ordered Zr₀.₅Ti₀.₅NbN₂ in No. 160, +1% isotropic strain within the (0001) plane by r2SCAN -> lattice constant a 3.156 Å, lattice constant c 30.27 Å, density 7.267 g/cm³, mean distance to the nearest neighbour 2.197 Å, shortest distance from Zr to its first shell of neighbours 2.247 Å, longest distance from Zr to its first shell of neighbours 2.268 Å
PdCoFe₂ in No. 123 by PBE -> lattice constant a 2.749 Å, lattice constant c 6.762 Å, density 9.003 g/cm³, mean distance to the nearest neighbour 2.522 Å
HfRbCsF₆ in No. 156, +1% axial strain in the [112̄0] direction by PBE -> lattice constant a 6.385 Å, lattice constant c 5.058 Å, density 4.718 g/cm³, mean distance to the nearest neighbour 2.252 Å, shortest distance from F to its first shell of neighbours 2.016 Å, longest distance from F to its first shell of neighbours 2.023 Å
NbMoSe4 in Cm, -1.5% uniaxial strain along [100] by r2SCAN+D3(BJ) -> lattice constant a 12.61 Å, lattice constant b 3.392 Å, lattice constant c 5.879 Å, density 6.741 g/cm³, mean distance to the nearest neighbour 2.544 Å, shortest distance from Nb to its first shell of neighbours 2.565 Å
InGa2AlP4 in Pm by PBE -> lattice constant a 6.516 Å, lattice constant b 3.959 Å, lattice constant c 6.870 Å, density 3.796 g/cm³, mean distance to the nearest neighbour 2.401 Å, β of the conventional cell 90.07 °
BaMn3O7 in Pmmn by PBE+U -> lattice constant a 5.365 Å, lattice constant b 10.66 Å, lattice constant c 5.881 Å
HfZr2GeO8 in Amm2 by r2SCAN -> lattice constant a 3.580 Å, lattice constant b 6.886 Å, lattice constant c 10.68 Å, density 7.083 g/cm³, mean distance to the nearest neighbour 1.957 Å
LiPtAgGa in F-43m by PBEsol -> lattice constant a 6.191 Å, density 10.63 g/cm³, mean distance to the nearest neighbour 2.681 Å
Hg₆HfMg in No. 187, -1.5% axial strain in the [0001] direction by r2SCAN -> lattice constant a 6.470 Å, lattice constant c 4.736 Å, density 13.60 g/cm³, mean distance to the nearest neighbour 2.987 Å, shortest distance from Hg to its first shell of neighbours 2.984 Å, longest distance from Hg to its first shell of neighbours 3.326 Å
Nb₈C₃N₅ in No. 47, +1% isotropic strain within the (001) plane by PBE -> lattice constant a 3.166 Å, lattice constant b 4.470 Å, lattice constant c 12.56 Å, density 7.934 g/cm³, mean distance to the nearest neighbour 2.206 Å, shortest distance from Nb to its first shell of neighbours 2.159 Å
ordered Sn₁.₅Si₀.₅C in No. 156, +1.2% isotropic strain within the (0001) plane by r2SCAN+rVV10 -> lattice constant a 3.289 Å, lattice constant c 12.29 Å, density 5.884 g/cm³, mean distance to the nearest neighbour 2.130 Å, shortest distance from C to its first shell of neighbours 1.487 Å, longest distance from C to its first shell of neighbours 1.487 Å
ordered Sc₀.₆In₀.₄N in No. 166, at 8 gigapascals by PBEsol -> lattice constant a 3.196 Å, lattice constant c 38.40 Å, density 6.375 g/cm³, mean distance to the nearest neighbour 2.228 Å, shortest distance from Sc to its first shell of neighbours 2.208 Å, longest distance from Sc to its first shell of neighbours 2.239 Å
CdSnPbSe₃ in No. 107, at 8 gigapascals by PBEsol -> lattice constant a 4.047 Å, lattice constant c 16.97 Å, density 8.065 g/cm³, mean distance to the nearest neighbour 2.747 Å, shortest distance from Cd to its first shell of neighbours 2.703 Å, longest distance from Cd to its first shell of neighbours 2.863 Å
ordered Ge₀.₅Si₀.₅S₂ in No. 82, +3% axial strain in the [001] direction by PBE -> lattice constant a 5.630 Å, lattice constant c 9.171 Å, density 2.616 g/cm³, mean distance to the nearest neighbour 2.172 Å, shortest distance from Si to its first shell of neighbours 2.153 Å, longest distance from Si to its first shell of neighbours 2.153 Å
Al₄Co₂RhRu in No. 25 by PBEsol -> lattice constant a 2.927 Å, lattice constant b 4.096 Å, lattice constant c 16.36 Å, density 7.277 g/cm³, mean distance to the nearest neighbour 2.477 Å, shortest distance from Rh to its first shell of neighbours 2.510 Å
Ruddlesden–Popper Ti₂Sr₃O₇ in No. 139 by PBE -> lattice constant a 3.938 Å, lattice constant c 20.50 Å, density 4.916 g/cm³, mean distance to the nearest neighbour 2.128 Å [experiment: a = 3.903 Å]